First-principles data

Formula	Space group	Method	Remark	Result	measured
C15 ZrCr₂	-	SCAN	-	volume 16.4 Å³/atom	volume 15.65 Å³/atom (diffraction)
alpha-CsCl	Pm-3m	vdW-DF-cx	-	TO phonon at Γ 100 cm⁻¹	zone-centre TO phonon 100 cm⁻¹ (CsCl type, infrared absorption)
La1 Ni1 O2	P4/mmm	rVV10	-	computed band gap 0.00 eV	-
Heusler Pd₂ZrAl	-	B3LYP	-	formation energy -0.93 eV/atom	-
S1 Si1 Zr1	P4/nmm	r²SCAN+D4	-	isotropic shear modulus 97.1 GPa; isotropic Young's modulus 235 GPa; isotropic Poisson's ratio 0.213; elastic constant C11 278 GPa; elastic constant C12 74.0 GPa; elastic constant C13 81.3 GPa	-
hcp Os	-	RPBE	-	bulk modulus 386 GPa	bulk modulus 380 GPa (hcp, 298 K, annealed)
half-Heusler MnNiSb	-	r²SCAN+D4	-	longitudinal speed of sound 4.96 km/s; transverse speed of sound 2.73 km/s; Debye temperature 353 K	Debye temperature 312 K (bulk, from wave vector dependent scattering, inelastic neutron scattering)
CePO4	P21/c	r²SCAN+rVV10	-	lattice constant a 6.457 Å; lattice constant b 7.014 Å; lattice constant c 8.196 Å; cell angle β 126.47 degrees	b = 7.025 Å (powder X-ray diffraction, on the paper's own axes)
B6 La1 Ni12	Cmc2₁	revPBE	-	magnetic moment 0.00 μB/atom	-
CuSiO₃·H₂O dioptase	-	SCAN	-	isotropic shear modulus 44.9 GPa; isotropic Young's modulus 117 GPa; isotropic Poisson's ratio 0.307; elastic constant C11 161 GPa; elastic constant C12 74.7 GPa; elastic constant C13 64.2 GPa	-
cubic SrF₂	Fm-3m	PBE	-	longitudinal speed of sound 5.08 km/s; transverse speed of sound 2.77 km/s; Debye temperature 358 K	longitudinal speed of sound 5.435 km/s (fluorite), transverse speed of sound 2.84 km/s (fluorite, polycrystal), Debye temperature 380 K
Ce2O3	P-3m1	r²SCAN+U	in its own antiferromagnetic order	magnetic moment 0.00 μB/atom	-